Calculated properties

DFT-PBE gives trigonal InGaPSb (space group P3m1, no. 156) ((0001) in-plane biaxial strain of -0.8%) an average volume per atom of 28.0 Å³/atom.
SevenNet-l3i5+D3(BJ) (machine-learned potential) gives rhombohedral GaAlO3 (space group R32, no. 155) an average volume per atom of 9.2 Å³/atom.
PET-MAD-S 1.6 (machine-learned potential) predicts that monoclinic AlGaHfMoO8 (space group Cm, no. 8) has an average volume per atom of 12.3 Å³/atom.
DFT (LDA) gives cubic ZnSe (zinc(II) selenide) (space group Fm-3m, no. 225) an average volume per atom of 17.6 Å³/atom. Experiment gives ZnSe (F-43m) a volume of 22.55 Å³/atom (diffraction).
MACE-MPA-0 (machine-learned potential) gives orthorhombic RuNi3Si8 (space group Cmmm, no. 65) ((001) in-plane biaxial strain of -1%) an average volume per atom of 13.8 Å³/atom.
revPBE predicts that InAl2As3 (space group P3m1) has an average volume per atom of 25.9 Å³/atom.
PET-OMAD-S (machine-learned potential) predicts that orthorhombic RuW2NbO8 (space group Cmmm, no. 65) (under uniaxial strain of +1.5% in the [001] direction) has an average volume per atom of 11.1 Å³/atom.
DFT-PBE predicts that rhombohedral Au5Bi (space group R32, no. 155) (under uniaxial strain of -0.8% in the [1-100] direction) has an average volume per atom of 20.1 Å³/atom.
DFT-PBEsol gives trigonal RuCoPtSi6 (space group P-3m1, no. 164) (P-3m1-ordered, unlike-pair fraction 33%) an average volume per atom of 14.4 Å³/atom.
DFT (r2SCAN) gives tetragonal ZnSbBiO (space group P4/nmm, no. 129) (under 3 GPa) an average volume per atom of 19.5 Å³/atom.
DFT-PBE predicts that AlB2-type zirconium boride ((0001) in-plane biaxial strain of -2.4%) has an average volume per atom of 9.9 Å³/atom. When unstrained ZrB2 (P6/mmm) is measured, the volume is 10.18 Å³/atom (diffraction).
MEAM (force field) gives hexagonal CoAl3 (space group P-6m2, no. 187) an average volume per atom of 14.8 Å³/atom.